Computed values

orthorhombic In2YN3 (Immm, orthorhombic) by PBE (remark: without LO-TO splitting) => highest zone-center phonon 498 cm⁻¹
orthorhombic TiZr2HfO8 (C222, orthorhombic), +0.8% uniaxial strain along [001] by PBEsol (remark: without LO-TO splitting) => highest zone-center phonon 806 cm⁻¹
cubic Sb (Pm-3m, cubic), at 6 GPa by LDA => volume 26.2 Å³ per atom; vs expt.: Sb (Pm-3m) at ambient pressure: volume = 31.55 Å³/atom (diffraction)
tetragonal NbBa2InO6 (P4/mmm, tetragonal) by GW (G0W0 from PBEsol) => calculated smallest direct gap 3.035 eV
orthorhombic ZrHf2C3 (Cmcm, orthorhombic), -2.4% biaxial strain in the (001) plane, other dimensions held by LDA => density of states within about 0.4 eV of the Fermi level 0.141 states/eV per atom
trigonal MoSnPbO6 (P312, trigonal) by PBEsol => density 6.678 g/cm³, mean distance to the nearest neighbour 2.011 Å, lattice constant a 5.361 Å, lattice constant c 5.174 Å, mean distance from the Pb site to its 6 nearest neighbours 2.541 Å
cubic Ti (Im-3m, cubic) by PBE => volume 17.3 Å³ per atom; vs expt.: volume = 17.68 Å³/atom (298 K, diffraction)
rhombohedral SnZnO3 (R32, rhombohedral) by PBEsol => lowest optical phonon at the zone centre (negative if imaginary) 99.04 cm⁻¹
rhombohedral VMn6AgO12 (R-3, rhombohedral) by PBE+U => magnetic moment 1.20 μB per atom
cubic TiS2 (Fm-3m, cubic), at 4 GPa by MACE-MPA-0 (machine-learned potential) => enthalpy relative to the P42/nmc structure 0.000 meV/atom
trigonal Ga3InSe3S (P3m1, trigonal), +2% biaxial strain in the (0001) plane by r2SCAN+D3(BJ) => volume 25.5 Å³ per atom
trigonal AlGaAsSb (P3m1, trigonal) by PBE => calculated band gap 0.31 eV
monoclinic AlGa5N3Sb3 (Pm, monoclinic) by PBE => volume 22.8 Å³ per atom
orthorhombic Ni2CoB3 (Cmcm, orthorhombic) by MACE-MPA-0 (machine-learned potential) => shear modulus (Hill average) 109.8 GPa, Young's modulus (Hill average) 288.0 GPa, energy relative to the Amm2 order 3.991 meV/atom
hexagonal Al3Hf2C4 (P63/mmc, hexagonal), +1.8% shear strain between [0001] and [1-100] by PBEsol => density of states within about 0.4 eV of the Fermi level 0.100 states/eV per atom, energy relative to the unstrained cell 2.051 meV/atom, shear stress 3.152 GPa
rhombohedral B2NP (R3m, rhombohedral) by PBE => volume 8.9 Å³ per atom
LiTiO2 (R-3m) by PW91 => density of states within about 0.2 eV of the Fermi level 0.530 states/eV per atom, mean Fermi velocity 2.881 10⁵ m/s
monoclinic ordered InAs0.625Sb0.375 (Pm, monoclinic) by PET-MAD-S 1.6 (machine-learned potential) => bulk modulus 50 GPa
BiSc2N3 (Immm) by LDA => calculated smallest direct gap 1.324 eV
AlBNAs (P-6m2) by PET-MAD-S 1.6+D3(BJ) (machine-learned potential) (remark: without LO-TO splitting) => highest zone-center phonon 950 cm⁻¹
trigonal AlB3N3P (P3m1, trigonal) by PBE+D3(BJ) => hole mass (harmonic mean over directions) 0.275 m_e
orthorhombic ordered Ge0.5Si0.5O2 (Cmmm, orthorhombic), -3% biaxial strain in the (001) plane by PBEsol => static dielectric constant 11.1
chalcopyrite GaAgSe2 (I-42d, tetragonal) by PBE => calculated band gap 0.29 eV; vs expt.: band gap = 1.79 eV (single crystal, 80 K, optical absorption edge)
monoclinic GaZn2AgO4 (P2/m, monoclinic), +2.4% uniaxial strain along [001], other dimensions held by PET-OMat-S (machine-learned potential) => energy relative to the unstrained cell 5.955 meV/atom, uniaxial stress, positive in tension 6.595 GPa